{"compound": "MgSc₅Se₆", "space_group": "C2/m, no. 12", "method": "PET-OMat-S (machine-learned potential)", "cell volume per atom [Å³ per atom]": 20.7}
{"compound": "iron(II) niobate", "space_group": "C2/m, no. 12", "method": "DFT (PBEsol)", "cell volume per atom [Å³ per atom]": 12.1, "expt.": "FeNb2O6 (Pbcn): volume = 11.43 Å³/atom (diffraction)"}
{"compound": "F₃InTl", "space_group": "C2/m, no. 12", "method": "r2SCAN meta-GGA", "cell volume per atom [Å³ per atom]": 18.5}
{"compound": "CrH₆Sc₂", "space_group": "Fm3̄m, no. 225", "method": "r2SCAN meta-GGA", "cell volume per atom [Å³ per atom]": 7.8}